{"compound": "ordered FeGe0.5Si0.5", "space_group": "No. 4", "method": "DFT (PBE)", "cell parameter a [Å]": 4.566, "b [Å]": 4.565, "unit cell dimension c [Å]": 4.575, "ρ [g/cm³]": 7.399, "average nearest-neighbor distance [Å]": 2.325, "conventional unit cell angle β [°]": 90.71}
{"compound": "KSb2", "space_group": "C2/m", "measured": "a = 14.176, b = 4.242, c = 7.093 Å (295 K, Guinier powder X-ray diffraction, on the paper's own axes)", "method": "DFT (r2SCAN)", "cell parameter a [Å]": 13.46, "b [Å]": 4.177, "unit cell dimension c [Å]": 8.558, "ρ [g/cm³]": 4.020, "average nearest-neighbor distance [Å]": 3.118, "conventional unit cell angle β [°]": 103.9}